Simulation summary

- SbF3 in P4/nmm: HSE06 calculated band gap 4.60 eV; vs experiment: SbF3 (Ama2): optical gap 4.3 eV (UV-vis-NIR absorption edge)
- O3-lithium cobalt oxide: r2SCAN+U slope of Eg versus pressure 7.2 meV/GPa, calculated dE_g/d ln V -1.14 eV, calculated direct-gap volume deformation potential aV -0.85 eV, bulk modulus 158 GPa; vs experiment: bulk modulus 141 GPa (layered rhombohedral (O3), powder, 300 K, high-pressure synchrotron XRD)
- Fr2RbScCl6 in Fm-3m: r2SCAN+rVV10 effective mass of electrons 3.20 m₀
- TaVNiIr in Pmmm, 193Ir Mössbauer spectrum: r2SCAN Ir Mössbauer isomer shift with respect to iridium metal 1.63 mm/s
- W3Lu2Ba6O18 in R-3m, no. 166: r2SCAN+SOC valence-band spin splitting Δv 0.00 meV, valence-band spin-splitting strength αv 0.00 eV Å, spin splitting of the conduction band 0.00 meV, spin-splitting coefficient α for conduction electrons 0.00 eV Å
- La2Ni3CuSn4 in P-4m2: r2SCAN mean imaginary part of the interband dielectric function from 800 to 2500 nm 24
- NiY2Sb2 in P6_3/mmc, no. 194, 121Sb nuclear gamma resonance (NGR) spectrum: r2SCAN ⟨δ⟩ relative to InSb 2.01 mm/s
- In2RhY in Cmcm, no. 63: r2SCAN second-order elastic constant C44 46.5 GPa, second-order elastic constant C55 71.2 GPa, second-order elastic constant C66 21.7 GPa